DFT results

YNiC2 (Amm2) was studied in HSE06, where its lowest zone-center optical phonon frequency (negative if imaginary) equals 196.8 cm⁻¹. NaAlTe2 (P-4m2) was studied in PBEsol+D3(BJ) (remark: without LO-TO splitting), where its highest-frequency Γ mode without LO–TO splitting equals 378 cm⁻¹. Within MACE-MPA-0+D3(BJ) (machine-learned potential), AsSeCl (P21/m) (remark: without LO-TO splitting) is found to have a highest-frequency Γ mode without LO–TO splitting of 269 cm⁻¹. Rb3VSe4 (I-43m) was studied in GGA-PBEsol (remark: without LO-TO splitting), where its highest-frequency Γ mode without LO–TO splitting equals 363 cm⁻¹. Ti3S (Cmcm) was studied in r²SCAN, where its lowest zone-center optical phonon frequency (negative if imaginary) equals 144.1 cm⁻¹. HfTa2Mo3C6 (P4/mmm) was studied in HSE06, where its volume equals 10.8 Å³ per atom. Cd2Zn3 (P-3m1) was studied in GGA-PBEsol, where its theoretical bandgap equals 0.00 eV. Within PET-MAD-S 1.6 (machine-learned potential), BeCd3Se4 (I-42m) is found to have a lowest zone-center optical phonon frequency (negative if imaginary) of 50.94 cm⁻¹. SnPb3C2Ge2 (Pmm2) (+0.8% biaxial strain in the (001) plane) was studied in HSE06, where its theoretical bandgap equals 0.00 eV. Within LDA, AgIn2AsS2 (I-4m2) is found to have a volume of 24.5 Å³ per atom. wolframite InNbO4 was studied in PET-MAD-S 1.6 (machine-learned potential) (remark: without LO-TO splitting), where its highest-frequency Γ mode without LO–TO splitting equals 778 cm⁻¹. Experimentally, it has a highest zone-centre phonon of 817 cm⁻¹ (powder, Raman spectroscopy). 1T-VS2 was studied in r2SCAN-L, where its density of electronic states g(E) within roughly 0.2 eV on either side of the Fermi level equals 0.406 states/eV per atom, its average band velocity magnitude at EF equals 1.935 10⁵ m/s, its spin polarization P close to the Fermi level equals 37.20 % and its maximum site-projected spin moment equals 1.001 μB. ZrMoC2 (R3m) was studied in GGA-PBEsol, where its density of electronic states g(E) within roughly 0.2 eV on either side of the Fermi level equals 0.691 states/eV per atom. ScGa2AlN4 (Pmm2) was studied in r²SCAN, where its CBM effective mass equals 0.29 m₀. Within LDA, Bi3AsSe3Te3 (R3m) is found to have a volume of 28.5 Å³ per atom. Within GGA-PBEsol, PtSn3S7Se (R3m) (remark: doubtful) is found to have a static relative permittivity of 13.7. Within vdW-DF2, LiAuH2 (R-3m) is found to have a bulk elastic modulus of 29 GPa. LuAuO (P4/nmm) was studied in GGA-PBEsol, where its bulk elastic modulus equals 103 GPa. Within HSE06, RbLiCdO2 (C2/m) (+3% biaxial strain in the (001) plane) is found to have a theoretical bandgap of 2.54 eV. Within r²SCAN, GeSiS4 (I-4) is found to have a unit-cell parameter a of 5.621 Å, a lattice constant c of 8.842 Å, a density of 2.722 g/cc and a ⟨dNN⟩ of 2.150 Å. Within PBEsol+DMFT, Sr2TiNbO6 (I4/m) is found to have a largest local d moment surviving at long times in the paramagnet of 0.137 μB, a maximum short-time (τ = 0) d-shell moment of 1.432 μB and an effective mass enhancement of 1.230. MgZnSeS (P1) was studied in HSE06 (remark: without LO-TO splitting), where its highest-frequency Γ mode without LO–TO splitting equals 351 cm⁻¹. Cd5S4Se (R3m) was studied in HSE03, where its volume equals 26.2 Å³ per atom. TaNbO2Br4I2 (Cm) was studied in SevenNet-0+D3(BJ) (machine-learned potential), where its lowest zone-center optical phonon frequency (negative if imaginary) equals -108.6 cm⁻¹.